Calculated properties

Q: What does HSE06 hybrid DFT give for Y2Co2In in Immm (remark: doubtful)?
A: The atomic volume is 21.3 Å^3/atom.

Task: estimate the r2SCAN meta-GGA result for MnO₂ in Pnnm, #58.
Answer: atomic volume 9.2 Å^3/atom
When MnO2 (P42/mnm) is measured, the volume is 9.26 Å³/atom (diffraction).

Task: estimate the r2SCAN meta-GGA result for Sr2GeO4 in P21/m (at 4 GPa).
Answer: atomic volume 14.8 Å^3/atom

Q: What does r2SCAN+rVV10 give for NbAlPb₂O₆ in Fm3̄m, #225?
A: The atomic volume is 12.0 Å^3/atom.

Task: estimate the r2SCAN meta-GGA result for VW₂Ti₃ in P4/mmm, #123 (remark: not the ground state; doubtful).
Answer: atomic volume 15.6 Å^3/atom

Q: What does MACE-MPA-0 (machine-learned potential) give for Zn₂AuY₃ in P3̄m1, #164?
A: The atomic volume is 23.2 Å^3/atom.

Q: What does PET-OMAD-S (machine-learned potential) give for NiAs-type CoSb?
A: The atomic volume is 16.3 Å^3/atom.
Measurements on it find a volume of 16.79 Å³/atom (diffraction).

Task: estimate the GGA-PBEsol result for CsCl in P6₃/mmc, #194.
Answer: atomic volume 40.7 Å^3/atom
Experimentally, CsCl (Pm-3m) has a volume of 35.04 Å³/atom (diffraction).

Q: What does GGA-PBEsol give for K3SeH in Pm-3m?
A: The atomic volume is 26.4 Å^3/atom.

Q: What does r2SCAN meta-GGA give for Fe₃Co₂ in C2/m, #12 (-2.4% biaxial strain parallel to (001))?
A: The atomic volume is 11.1 Å^3/atom.

Task: estimate the PET-OMat-S (machine-learned potential) result for Ba₆Se₃TeS₂ in C2/m, #12 (-2% biaxial strain parallel to (001)).
Answer: atomic volume 36.3 Å^3/atom

Task: estimate the HSE06 hybrid DFT result for MnRh2Sn in I4/mmm.
Answer: atomic volume 15.3 Å^3/atom
As measured, MnRh2Sn (Fm-3m) has a volume of 15.20 Å³/atom (diffraction).

Q: What does BLYP+D3(BJ)-ATM give for BeZn3Te4 in P-43m?
A: The atomic volume is 26.4 Å^3/atom.

Task: estimate the PET-OMat-S (machine-learned potential) result for SbInF₆ in R3̄, #148.
Answer: atomic volume 18.4 Å^3/atom

Q: What does GGA-PBEsol give for Al₃InAsP₃ in Amm2, #38?
A: The atomic volume is 22.2 Å^3/atom.

Q: What does PET-OMat-S (machine-learned potential) give for Fe₂Mn₃ in P4/mmm, #123?
A: The atomic volume is 11.2 Å^3/atom.

Q: What does TM give for TaBa₂O₄ in I4/mmm, #139 (at 2 GPa)?
A: The atomic volume is 15.7 Å^3/atom.

Task: estimate the PET-MAD-S 1.6 (machine-learned potential) result for Li₂GeO₃ in Cmc2₁, #36.
Answer: atomic volume 10.5 Å^3/atom
Experimentally, it has a volume of 10.66 Å³/atom (diffraction).

Q: What does vdW-DF3-opt1 give for zinc-blende InN (-3% biaxial strain parallel to (110))?
A: The atomic volume is 15.0 Å^3/atom.
Experimentally, unstrained InN (P63mc) has a volume of 15.39 Å³/atom (diffraction).

Q: What does r2SCAN meta-GGA give for Hg₃SeTe₂ in I4̄m2, #119 (-1.5% [100] uniaxial strain)?
A: The atomic volume is 33.3 Å^3/atom.

Q: What does MACE-MPA-0 (machine-learned potential) give for InGa3P2As2 in R3m?
A: The atomic volume is 23.7 Å^3/atom.

Task: estimate the HSE12 result for Au₅AgPt₂ in I4/mmm, #139.
Answer: atomic volume 16.9 Å^3/atom

Task: estimate the r2SCAN meta-GGA result for Ga2S2Se in I41md.
Answer: atomic volume 25.0 Å^3/atom

Q: What does r2SCAN meta-GGA give for Zn₃CaSeTe₃ in R3m, #160 (+0.8% biaxial strain parallel to (0001))?
A: The atomic volume is 30.6 Å^3/atom.

Q: What does GFN1-xTB (tight binding) give for ordered Ga₀.₂Al₀.₈As in I4̄, #82?
A: The atomic volume is 22.1 Å^3/atom.

Q: What does PBEsol+D3 give for SnCsO₆I in P312, #149?
A: The atomic volume is 18.3 Å^3/atom.

Task: estimate the rVV10 result for Zr₃SeTe₅ in P3m1, #156 (-0.8% biaxial strain parallel to (0001)).
Answer: atomic volume 30.2 Å^3/atom

Q: What does HSE06 hybrid DFT give for Ta in Im3̄m, #229 (-0.5% biaxial strain parallel to (111))?
A: The atomic volume is 18.0 Å^3/atom.
Experimentally, unstrained Ta (Im-3m) has a volume of 18.01 Å³/atom (diffraction).

Q: What does GGA-PBEsol give for HfZrO4 in I-4m2 (at 10 GPa)?
A: The atomic volume is 13.3 Å^3/atom.

Task: estimate the r2SCAN meta-GGA result for Al₂GaAs₂Sb in P3m1, #156.
Answer: atomic volume 24.9 Å^3/atom

Task: estimate the rMS-RPBEl result for LaZn3Al in I4mm.
Answer: atomic volume 19.9 Å^3/atom

Task: estimate the DFT-LDA result for fluorite-type Sn₂Pt.
Answer: atomic volume 21.9 Å^3/atom
Experiment gives it a volume of 22.25 Å³/atom (diffraction).